DFT results

DFT (r2SCAN) gives Ti-site vanadium in Ti3Cr2Si3 [No. 193] (1 of 12 replaced) a unit cell dimension a of 7.204 Å, a c-axis lattice parameter of 4.792 Å, an average bond length at the dopant site (15 nearest neighbors) of 2.841 Å and a lattice volume change on a per-atom basis of -0.730 %.
hybrid DFT (HSE06) predicts that an ultrathin sheet of AsP3 has a unit cell dimension a of 3.323 Å, a b-axis length of 5.796 Å and a z_max − z_min of the atomic positions of 1.330 Å.
rVV10 gives Sn5Te6 [No. 12] a unit cell dimension a of 7.696 Å, a b-axis length of 4.444 Å and a c-axis lattice parameter of 21.89 Å.
DFT (r2SCAN) gives Bi_{W} in WP2 [No. 36] (1 of 12 replaced) a unit cell dimension a of 3.243 Å, a b-axis length of 11.28 Å, a c-axis lattice parameter of 5.039 Å, an average bond length at the dopant site (7 nearest neighbors) of 2.740 Å and a lattice volume change on a per-atom basis of 3.851 %.
DFT (r2SCAN) gives Mn_{Pd} in L12 FePd3 (1 of 24 replaced) a unit cell dimension a of 3.862 Å, an average bond length at the dopant site (12 nearest neighbors) of 2.730 Å and a lattice volume change on a per-atom basis of 0.121 %.
DFT (r2SCAN) predicts that Ta_{Ag} in phi-AgIn2 (1 of 8 replaced) has a unit cell dimension a of 6.908 Å, a c-axis lattice parameter of 5.649 Å, an average bond length at the dopant site (10 nearest neighbors) of 2.929 Å and a lattice volume change on a per-atom basis of 0.295 %.
DFT (r2SCAN) predicts that Fe_{Cu} in Sc6Cu2O [No. 14] (1 of 8 replaced) has a unit cell dimension a of 6.016 Å, a b-axis length of 6.227 Å, a c-axis lattice parameter of 10.54 Å, an average bond length at the dopant site (6 nearest neighbors) of 2.610 Å and a lattice volume change on a per-atom basis of -0.376 %.
DFT (r2SCAN) gives Si_{Ge} in Hf3Ru4Ge [No. 47] (1 of 4 replaced) a unit cell dimension a of 3.216 Å, a b-axis length of 4.459 Å, a c-axis lattice parameter of 8.903 Å, an average bond length at the dopant site (14 nearest neighbors) of 2.873 Å and a lattice volume change on a per-atom basis of -0.405 %.
DFT (r2SCAN) predicts that Sb_{Se} (site 6 of 6) in ordered Mg0.5Zn0.5Se [No. 156] (Sb doping level: 5.56%) has a unit cell dimension a of 4.101 Å, a c-axis lattice parameter of 20.43 Å, an average bond length at the dopant site (4 nearest neighbors) of 2.706 Å and a lattice volume change on a per-atom basis of 1.525 %.
DFT (r2SCAN) gives ordered InP0.5As0.5 [No. 8] a unit cell dimension a of 14.09 Å, a b-axis length of 4.249 Å and a c-axis lattice parameter of 14.71 Å.
DFT (r2SCAN) gives WRu2Ir [No. 63] a unit cell dimension a of 5.490 Å, a b-axis length of 9.461 Å, a c-axis lattice parameter of 4.358 Å, a mass per unit volume of 16.97 g/cm³, a mean NN distance of 2.683 Å and an average distance d_avg from Ir to the 12 nearest atoms of 2.720 Å.
DFT (r2SCAN) gives Sr substituting for La in NaLa2RuO6 [P21/c] (1 in 8) (remark: not the ground state) a unit cell dimension a of 5.604 Å, a b-axis length of 5.920 Å, a c-axis lattice parameter of 9.754 Å, an average bond length at the dopant site (8 nearest neighbors) of 2.657 Å and a lattice volume change on a per-atom basis of -0.139 %.
DFT (r2SCAN) gives La3CrAlS7 [No. 173] a unit cell dimension a of 10.24 Å and a c-axis lattice parameter of 6.057 Å.
DFT (r2SCAN) gives Ga_{Si} in YCuSi [No. 47] (1 of 8 replaced) a unit cell dimension a of 3.871 Å, a b-axis length of 4.084 Å, a c-axis lattice parameter of 7.103 Å, an average bond length at the dopant site (3 nearest neighbors) of 2.397 Å and a lattice volume change on a per-atom basis of 0.452 %.
DFT (r2SCAN) gives CoNiGe4 [No. 69] a unit cell dimension a of 8.134 Å, a b-axis length of 8.134 Å and a c-axis lattice parameter of 10.20 Å.
DFT (r2SCAN) gives ZrTiMoIr [No. 216] a unit cell dimension a of 6.411 Å.
DFT (r2SCAN) gives Sr_{Ba} (6-fold site) in Ba3SeO6 [No. 148] (1 of 9 replaced) a unit cell dimension a of 6.036 Å, a c-axis lattice parameter of 14.72 Å, an average bond length at the dopant site (6 nearest neighbors) of 2.408 Å and a lattice volume change on a per-atom basis of -2.236 %.
DFT (r2SCAN) gives Ga_{Cd} in CdGeN2 [No. 122] (1 of 10 replaced) a unit cell dimension a of 4.865 Å, a c-axis lattice parameter of 8.764 Å, an average bond length at the dopant site (4 nearest neighbors) of 2.035 Å and a lattice volume change on a per-atom basis of -0.643 %.
r2SCAN+D3(BJ) gives Hf5S6Se2Te2 [No. 8] a unit cell dimension a of 22.74 Å, a b-axis length of 3.724 Å and a c-axis lattice parameter of 9.191 Å.
DFT (r2SCAN) predicts that Ti2TaSi6 [C222] has a unit cell dimension a of 4.739 Å, a b-axis length of 8.179 Å and a c-axis lattice parameter of 6.556 Å.
DFT (PBEsol) predicts that Cd_{Al} (next to 6 Al and 8 Fe) in Fe2NiAl3 [No. 123] (1 of 12 replaced) has a unit cell dimension a of 2.882 Å, a c-axis lattice parameter of 8.527 Å, an average bond length at the dopant site (14 nearest neighbors) of 2.683 Å and a lattice volume change on a per-atom basis of 2.346 %.
DFT (r2SCAN) predicts that CsAuTe2Se [No. 15] has a unit cell dimension a of 6.958 Å, a b-axis length of 13.66 Å and a c-axis lattice parameter of 8.271 Å.
DFT (r2SCAN) gives Fe_{Rh} in TiRh3 [No. 194] (1 of 18 replaced) a unit cell dimension a of 5.466 Å, a c-axis lattice parameter of 4.336 Å, an average bond length at the dopant site (12 nearest neighbors) of 2.708 Å and a lattice volume change on a per-atom basis of -0.062 %.
DFT (r2SCAN) predicts that Se_{S} (next to 3 Al and 1 Zn) in ZnAl5S8 [No. 216] (1 of 32 replaced) has a unit cell dimension a of 10.04 Å, an average bond length at the dopant site (4 nearest neighbors) of 2.472 Å and a lattice volume change on a per-atom basis of 0.550 %.
DFT (r2SCAN) gives WMoIrAg [No. 25] a unit cell dimension a of 2.756 Å, a b-axis length of 4.499 Å, a c-axis lattice parameter of 10.01 Å, a mass per unit volume of 15.51 g/cm³, a mean NN distance of 2.715 Å and a shortest interatomic distance d_min of 2.693 Å.
DFT (r2SCAN) gives Zr_{Hf} in monoclinic HfMo2O8 [No. 15] (1 of 4 replaced) a unit cell dimension a of 11.46 Å, a b-axis length of 7.891 Å, a c-axis lattice parameter of 7.453 Å, an average bond length at the dopant site (8 nearest neighbors) of 2.200 Å and a lattice volume change on a per-atom basis of 0.308 %.
DFT (r2SCAN) predicts that Zr_{Sb} in famatinite-type Cu3SbSe4 (1 of 4 replaced) has a unit cell dimension a of 5.653 Å, a c-axis lattice parameter of 11.29 Å, an average bond length at the dopant site (4 nearest neighbors) of 2.561 Å and a lattice volume change on a per-atom basis of -0.355 %.
DFT (r2SCAN) gives Bi_{Sr} in Sr2AsI [No. 166] (1 of 14 replaced) a unit cell dimension a of 4.598 Å, a c-axis lattice parameter of 23.66 Å, an average bond length at the dopant site (3 nearest neighbors) of 2.866 Å and a lattice volume change on a per-atom basis of -0.218 %.
r2SCAN+D3(BJ) predicts that InGaS3 [No. 36] has a unit cell dimension a of 3.763 Å, a b-axis length of 19.20 Å, a c-axis lattice parameter of 6.153 Å, a mass per unit volume of 4.194 g/cm³, a mean NN distance of 2.327 Å and a nearest-neighbor distance averaged over S atoms of 2.288 Å. Experimentally, InGaS3 (Cmc21) has a = 3.811, b = 19.06, c = 6.194 Å (on the paper's own axes).
DFT (r2SCAN) predicts that Pt_{Ti} in B11 TiAu (1 of 16 replaced) has a unit cell dimension a of 3.330 Å, a c-axis lattice parameter of 6.072 Å, an average bond length at the dopant site (14 nearest neighbors) of 3.011 Å and a lattice volume change on a per-atom basis of 0.029 %.
DFT (r2SCAN) gives Pb_{Ga} in rhombohedral LaGaO3 (1 of 8 replaced) a unit cell dimension a of 5.617 Å, a c-axis lattice parameter of 13.54 Å, an average bond length at the dopant site (6 nearest neighbors) of 2.235 Å and a lattice volume change on a per-atom basis of 4.658 %.
DFT (r2SCAN) gives Ta2MoCo9 [No. 123] a unit cell dimension a of 3.585 Å and a c-axis lattice parameter of 10.74 Å.